DFT results

Crystal, Space group, Case, Functional, Remark, Result, measured
BaSrHf2O6, P4/mmm, "under uniaxial strain of +2% in the [010] direction, other dimensions fixed", PBE+D3(BJ)-ATM, -, calculated direct band gap 3.788 eV, -
cubic K2SiF6, Fm-3m, "+1.6% uniaxial strain along [001], other dimensions held", PBE+D3, doubtful, hole effective mass mh* harmonically averaged over directions 5.840 m₀, -
antifluorite Na2Se, Fm-3m, +2% uniaxial strain along [001], PBEsol, -, volume 26.2 Å³/atom, unstrained Na2Se (Fm-3m): volume 26.31 Å³/atom (diffraction)
ZrPtS4, P2/m, -, PBE+D3(BJ), -, unit cell dimension a 5.626 Å; unit-cell parameter b 3.608 Å; lattice parameter c 5.825 Å; mass density 5.829 g/cm3; nearest-neighbor distance averaged over all atoms 2.449 Å; β angle of the conventional unit cell 92.93 °, -
MnFeCo, I4mm, uniaxial [100] strain of +2%, LAK, -, net spin moment 2.52 μB/atom, -
CuAu-I-type Ga2AsSb, -, -, vdW-DF-cx, doubtful, G_Hill 31.18 GPa; Hill-averaged Young's modulus 78.71 GPa; elastic stiffness c11 99.91 GPa; elastic stiffness c12 26.03 GPa; elastic stiffness c13 39.46 GPa; elastic stiffness c33 86.51 GPa, -
MgZn5O6, P3m1, -, PBEsol, -, calculated energy gap 0.87 eV, -
TiZrGe2, P-6m2, -, r2SCAN+rVV10, -, electronic density of states at the Fermi level N(EF) 0.683 states/eV per atom; mean carrier speed at the Fermi energy 4.301 10⁵ m/s, -
Zr3NbTi4Si8, Pmm2, ε_biax = +2.4% in the (010) plane, PBE, -, distance from Ti to its farthest first-shell neighbor 3.121 Å; perpendicular strain ε⊥ along the (010) normal -2.599 %, -
SnGe2SiO8, C2/m, -, MACE-MPA-0 (machine-learned potential), -, volume 9.9 Å³/atom, -
iron palladium (FePd), R-3m, "(10-10) in-plane biaxial strain of -3%, no out-of-plane cell relaxation", LDA, -, density of states within about 0.2 eV of the Fermi energy 0.759 states/eV per atom; mean carrier speed at the Fermi energy 4.179 10⁵ m/s; spin polarization near the Fermi level -57.90 %; largest on-site spin moment 2.684 μB; ΔE vs. the undeformed cell 40.81 meV per atom; half-trace of the in-plane stress tensor (compression negative) -18.36 GPa, "unstrained FePd (CuAu (L1_0) type, ordered, P4/mmm): ordered moment 2.9 μB (for Fe, extrapolated to 0 K, neutron diffraction and magnetization)"
Zn2SO4, P2/c, ε_biax = -0.75% in the (001) plane, PBE0@PBE, -, calculated direct band gap 5.034 eV, -
TaNbAsP, Imm2, -1% biaxial strain in the (001) plane, PET-MAD-S 1.6 (machine-learned potential), -, ΔE vs. the undeformed cell 3.357 meV per atom; half-trace of the in-plane stress tensor (compression negative) -3.266 GPa, -
Pb7S4Se3, R-3m, uniaxial [0001] strain of +0.75%, PBE, -, electron band mass 0.15 m₀, -
Ga3P2As, P3m1, -, r2SCAN, -, lowest zone-center optical phonon frequency (negative if imaginary) 66.75 1/cm, -
cubic perovskite potassium trifluorocobaltate(II), -, -, LDA, not the ground state, volume 12.3 Å³/atom, volume 13.49 Å³/atom (diffraction)
K2HgF2Cl2, I4/mmm, -, rVV10, -, calculated direct band gap 3.315 eV, -
Ru6GeSi, R-3m, -, PBEsol, -, density of states within about 0.2 eV of the Fermi energy 1.190 states/eV per atom, -
BaCdOSe, Pm, at the lattice parameters of BaHgOSe, r2SCAN, -, calculated direct band gap 0.760 eV, -
Mn4Si3Sb5, P-4m2, -, PBE, -, largest on-site spin moment 3.030 μB, -
Al2NP, P3m1, at 10 GPa, PBE, -, lowest zone-center optical phonon frequency (negative if imaginary) 62.44 1/cm, -
Pb6C5, C2/m, on the lattice of Sn6C5, PBEsol, -, nearest-neighbor distance averaged over all atoms 2.375 Å; mean Pb-site bond distance (CN = 5) 2.393 Å, -
beta-Si3N4, P63/m, +2.25% uniaxial strain along [0001], PET-OMAD-S+D3(BJ) (machine-learned potential), -, "ΔE vs. the undeformed cell 7.358 meV per atom; σ (uniaxial, tension positive) 9.878 GPa", -
cubic perovskite potassium metatantalate, -, -, SevenNet-l3i5+D3(BJ) (machine-learned potential), -, volume 12.9 Å³/atom, "volume 12.69 Å³/atom (298 K, diffraction)"